DFT results

With PBEsol, we obtain for rhombohedral CsGeBr3 in R3m an atomic volume of 33.1 Å^3/atom.

Calculations on LiCa2BiO in P4/mmm with LDA yield an atomic volume of 19.3 Å^3/atom.

With r²SCAN+D3(BJ)-ATM, we obtain for hexagonal KTlO2 in P63/mmc an atomic volume of 15.6 Å^3/atom.

With PET-MAD-S 1.6 (machine-learned potential), we obtain for tetragonal HfPt2Au in I4/mmm (-0.5% biaxial strain in the (001) plane) an atomic volume of 16.6 Å^3/atom.

With r2SCAN, we obtain for orthorhombic MgCdZnO3 in Imm2 an atomic volume of 13.2 Å^3/atom.

With SevenNet-l3i5+D3(BJ) (machine-learned potential), we obtain for cubic Cs3TeO4F in P-43m (-1.5% biaxial strain in the (111) plane) an atomic volume of 26.1 Å^3/atom.

Calculations on cubic Ti3Ga in Pm-3n with HSE06 yield an atomic volume of 16.2 Å^3/atom. In experiments on Ti3Ga (P63/mmc), the volume is 16.54 Å³/atom (diffraction).

With r²SCAN+rVV10, we obtain for trigonal SnSe in P3m1 (-2.4% biaxial strain in the (0001) plane) an atomic volume of 30.0 Å^3/atom. Measurements on unstrained SnSe (Fm-3m) find a volume of 27.27 Å³/atom (diffraction).

With optB88-vdW, we obtain for orthorhombic TiV2Ru in Immm an atomic volume of 14.0 Å^3/atom.

With PBEsol, we obtain for monoclinic ordered Mo0.25W0.75O3 in Pm (+1.6% biaxial strain in the (001) plane) an atomic volume of 14.2 Å^3/atom.

Calculations on In2Ga3N5 in I-4m2 with PBEsol+D3 yield an atomic volume of 12.9 Å^3/atom.

Calculations on trigonal SrV2PdO8 in P-3 with vdW-DF-cx yield an atomic volume of 12.9 Å^3/atom.

Calculations on CdZn3SSe3 in Cm with PET-OMat-S (machine-learned potential) yield an atomic volume of 24.2 Å^3/atom.

Calculations on tetragonal Co2VSi2 in I4/mmm with PBEsol yield an atomic volume of 12.0 Å^3/atom.

With rVV10, we obtain for 3R-MoSe2 in R3m an atomic volume of 21.3 Å^3/atom.

Calculations on tetragonal Hf3PdAg2 in P4/mmm with TM yield an atomic volume of 18.6 Å^3/atom.

Calculations on cubic Ag3SeO4F in P-43m with PBEsol yield an atomic volume of 14.4 Å^3/atom.

Calculations on Mo4AsP7 in P3m1 with PET-OMAD-S (machine-learned potential) yield an atomic volume of 16.2 Å^3/atom.

With PBEsol, we obtain for cubic Hf3Bi in Pm-3n an atomic volume of 21.7 Å^3/atom.

With HSE06, we obtain for tetragonal In4GeSb2S in I-42m an atomic volume of 31.4 Å^3/atom.

Calculations on rhombohedral AgZnSH in R-3m with MS0 yield an atomic volume of 15.5 Å^3/atom.

With MS-B86bl, we obtain for trigonal Hf2NbC3 in P-3m1 (+0.8% uniaxial strain along [0001]) an atomic volume of 12.0 Å^3/atom.

With HSE06, we obtain for monoclinic ordered Sn0.125Ge0.125Si0.75 in Cm an atomic volume of 22.0 Å^3/atom.

With r²SCAN+rVV10, we obtain for rhombohedral AuNiTe2 in R-3m an atomic volume of 20.9 Å^3/atom.

Calculations on triclinic BeCu2SnSeS3 in P1 with r2SCAN yield an atomic volume of 19.1 Å^3/atom.

Calculations on A15 V3Al with HSE12 (remark: doubtful) yield an atomic volume of 13.4 Å^3/atom.

With r2SCAN, we obtain for orthorhombic CsAuMgTe2 in Cmme (-3% biaxial strain in the (010) plane) an atomic volume of 35.2 Å^3/atom.

Calculations on hexagonal Hf3VN4 in P-6m2 with HSE06 yield an atomic volume of 10.8 Å^3/atom.

Calculations on tetragonal TiNbMoZn in P4mm (-1% uniaxial strain along [001]) with HSE06 yield an atomic volume of 15.9 Å^3/atom.

Calculations on Lu2ZnIn in P4/mmm with r2SCAN yield an atomic volume of 22.6 Å^3/atom.

With MACE-MPA-0 (machine-learned potential), we obtain for rhombohedral CsBrF2 in R-3m an atomic volume of 25.1 Å^3/atom.

With LDA, we obtain for tetragonal MnGa2O4 in I-4 an atomic volume of 13.1 Å^3/atom.